tetragonal Al2InNAs2 [I-4m2], (001) plane strained biaxially by +3% / DFT-PBEsol / cell volume per atom 19.3 Å^3/atom
orthorhombic Zr2LaKO6 [Imm2] / GW (G0W0@PBEsol) / calculated E_gap 5.41 eV
rhombohedral Co3Sr2Ge [R-3m] / DFT-HSE06 (remark: doubtful: the cell isn't fully relaxed) / frequency of the lowest Γ-point optical mode (negative values denote imaginary frequencies) 43.09 cm⁻¹
CdHg3Te2Se2 [C2] / SOGGA / formation energy per atom -0.21 eV per atom
CdHg4Te5 [I-4] / DFT-r2SCAN / calculated E_gap 0.00 eV; vs experimental value: CdHg4Te5 (alloy, F-43m): band gap 0.15 eV (295 K, standard empirical value)
rutile-type ZrO2 [P42/mnm] / PET-OMAD-S (machine-learned potential) / cell volume per atom 12.7 Å^3/atom; vs experimental value: ZrO2 (P21/c): volume 11.73 Å³/atom (298 K, diffraction)
orthorhombic Mg2Be2STe3 [Pmm2] / HISS / polycrystalline transverse sound velocity 2.447 km/s / Debye temperature (elastic) 278.9 K
cubic CuBe5 [F-43m], in the unit cell of Be5Pd / DFT-PBEsol / electron-phonon coupling constant λ 0.363 / electron mean free path at 300 K 14.29 nm
SrAgGa [Imm2] / DFT-r2SCAN / ρ 6.035 g/cc / mean nearest-neighbor separation 2.888 angstrom / lattice parameter a 4.784 angstrom / cell length b 7.672 angstrom / c lattice constant 7.953 angstrom / mean distance between the gallium site and the 4 closest atoms 2.743 angstrom
PtMn [P4/mmm] / DFT-HSE06 / cell volume per atom 15.3 Å^3/atom; vs experimental value: volume 13.79 Å³/atom (diffraction)
rhombohedral ordered CdS0.4Te0.6 [R3m] / PET-OMat-S (machine-learned potential) / bulk modulus B0 39 GPa
CdZn4S3Se2 [R3m] / DFT-PBEsol / formation energy per atom -0.71 eV per atom
BaY2S3 [P-3m1] / SevenNet-l3i5 (machine-learned potential) / formation energy per atom -2.01 eV per atom
tetragonal TaLaN2Se [P4mm] / PET-OMat-S (machine-learned potential) (remark: without LO-TO splitting) / highest phonon wavenumber at q = 0 (without LO–TO splitting) 564 cm⁻¹
rhombohedral Ag3K2CsSb2 [R-3m] / DFT-r2SCAN / static dielectric constant ε0 11.3
tetragonal AgSc2Cd [P4/mmm] / PET-OMat-S (machine-learned potential) / formation energy per atom -0.30 eV per atom
tetragonal Zr3Se2 [I4/mmm] / r2SCAN+rVV10 / cell volume per atom 21.7 Å^3/atom
trigonal AlKRb2F6 [P-3m1] / mBEEF / cell volume per atom 21.0 Å^3/atom
cubic vanadium(IV) oxide (VO2) [Fm-3m] / DFT (LDA) / DOS within ~0.2 eV of EF 0.686 states/eV per atom / mean Fermi velocity ⟨vF⟩ 1.442 10⁵ m/s / spin polarization around the Fermi energy 99.99 % / maximum site-projected spin moment 0.999 μB
monoclinic Ag2ScYSr2Se6 [Cm] / DFT-PBEsol / CBM effective mass 0.42 m0
trigonal ZnBa2F6 [P-3m1], +1.5% [0001] uniaxial strain, lateral dimensions fixed / HISS / calculated E_gap 9.34 eV
AgCuZnSiTe2Se2 [P1] / TASK / directionally averaged hole effective mass (harmonic mean) 0.462 m0
monoclinic AlZn3 [C2/m], (010) plane strained biaxially by +2% / DFT-HSE06 (remark: without LO-TO splitting) / highest phonon wavenumber at q = 0 (without LO–TO splitting) 252 cm⁻¹
monoclinic Al2ZnGeN4 [Pm] / DFT-PBEsol / cell volume per atom 10.9 Å^3/atom